Computed values

crystal	symmetry	system	method	volume per atom [Å3/atom]	experiment
orthorhombic MoAg2	Immm	-	EAM (force field)	17	-
fcc Cu	-	-	r²SCAN	11	volume = 11.79 Å³/atom (293 K, diffraction)
zinc-blende InP	F-43m	(111) in-plane biaxial strain of +2%	PW91	27	unstrained InP (F-43m): volume = 25.03 Å³/atom (diffraction)
trigonal InB2N2P	P3m1	-	r²SCAN	11	-
LiYS2	R-3m	-	r2SCAN+rVV10	20	-
antifluorite Na2S	Fm-3m	(110) in-plane biaxial strain of +1.5%	PW91	24	unstrained Na2S (Fm-3m): volume = 23.39 Å³/atom (diffraction)
löllingite (FeAs2)	-	under 10 GPa	GGA-PBEsol	14	FeAs2 (Pnnm) at ambient pressure: volume = 15.19 Å³/atom (diffraction)
hexagonal HfMo3N4	P-6m2	-	GGA-PBEsol	10	-
cubic CaAuP	F-43m	-	LDA	21	CaAuP (P63/mmc): volume = 20.47 Å³/atom (diffraction)
GaAlSb2	R3m	-	PET-OMAD-S (machine-learned potential)	29	-
rock-salt NaF	Fm-3m	under 4.5 GPa	r2SCAN+rVV10	11	NaF (Fm-3m) at ambient pressure: volume = 12.44 Å³/atom (303 K, diffraction)
rhombohedral CsCl	R-3m	-	PET-OMAD-S (machine-learned potential)	34	CsCl (Pm-3m): volume = 34.84 Å³/atom (diffraction)
trigonal CdZnS2	P3m1	-	GGA-PBE	23	-
tetragonal InBN2	P-4m2	-	GGA-PBE	10	-
orthorhombic CaGa	Cmcm	-	PET-OMat-S (machine-learned potential)	26	-
cubic LiPdGa2	Fm-3m	-	revTPSS	14	volume = 13.87 Å³/atom (diffraction)